Crystal; Space group; Method; Result; measured
In₂SnTi₅; I4/mmm; DFT-r2SCAN; incompressibility 106 GPa; -
Cl₂F₃Rb₅; C2/m; r2SCAN+rVV10; ΔE_f -2.6 eV per atom; -
Ir₂Sb₂TaY; Pmn2₁; DFT-r2SCAN; "electron effective mass along the c axis 0.55 mₑ; m_e*[100] 0.85 mₑ; electron effective mass along [010] 1.2 mₑ"; -
AuInMg₆; P4/mmm; DFT-r2SCAN; "V_zz(In) 3.07 ×10²¹ V/m²; asymmetry parameter η of the In EFG tensor 0.00; size of the In NMR quadrupolar coupling C_Q 57.3 MHz; In NQR frequency ν_NQR (highest line) 9.56 MHz"; -
AlGaSe₂Te₂Zn; P1; r2SCAN+rVV10; "elastic constant C24 -7.8 GPa; elastic constant C25 0.8 GPa; elastic constant C26 0.8 GPa; elastic constant C34 -7.1 GPa; elastic constant C35 -0.7 GPa; elastic constant C36 0.0 GPa"; -
CuNiSSe; R3m; DFT-r2SCAN; "V_zz(Cu) 2.58 ×10²¹ V/m²; asymmetry parameter η of the Cu EFG tensor 0.23; size of the Cu NMR quadrupolar coupling C_Q 13.7 MHz; Cu NQR frequency ν_NQR (highest line) 6.93 MHz; V_zz(Ni) 2.49 ×10²¹ V/m²; asymmetry parameter η of the Ni EFG tensor 0.36"; -
Be2Ge2As3P; C2; r2SCAN shifted to the HSE06 gap; "refractive index at 589 nm in a direction 55° from the a axis 3.59; b-axis refractive index at 589 nm 3.69; refractive index (589 nm, 28° from c) 3.73"; -
η-AuSn₄; Ccce; DFT-r2SCAN; calculated bandgap 0.0 eV; -
F₆RhY; R3̄; DFT-HSE06; calculated bandgap 4.5 eV; -
AuBRh₃; R3̄m; DFT-r2SCAN; volume per atom 14 Å^3/atom; -
C₈H₈FNO₂; P2₁/c; r2SCAN+rVV10; "mean Bader effective charge Q_B of C 0.31 e; mean Bader effective charge Q_B of H 0.24 e; mean Bader effective charge Q_B of O -1.28 e; mean Bader effective charge Q_B of N -1.18 e; mean Bader effective charge Q_B of F -0.69 e"; -
Be₂NiO₁₀Si₂Yb₂; P2₁/c; r2SCAN+U; "band gap pressure coefficient 17.0 meV/GPa; calculated band gap volume deformation potential -2.78 eV; calculated volume deformation potential of the minimum direct band gap -2.84 eV; volume scaling exponent of the magnetic moment -0.17; bulk modulus 164 GPa"; -
LaSi (lanthanum monosilicide); Cmcm; DFT-r2SCAN; volume per atom 26 Å^3/atom; LaSi (Pnma): volume 25.16 Å³/atom (diffraction)
Li₂PaS₄Zr; P2/m; DFT-HSE06; calculated bandgap 0.0 eV; -
SrCaPt2; P-6m2; DFT-r2SCAN; "position of the reflectivity dip 530 nm; dip reflectance 26 %"; -
Ag₂BaBiF₈; Pmn2₁; DFT-r2SCAN; ΔE_f -2.4 eV per atom; -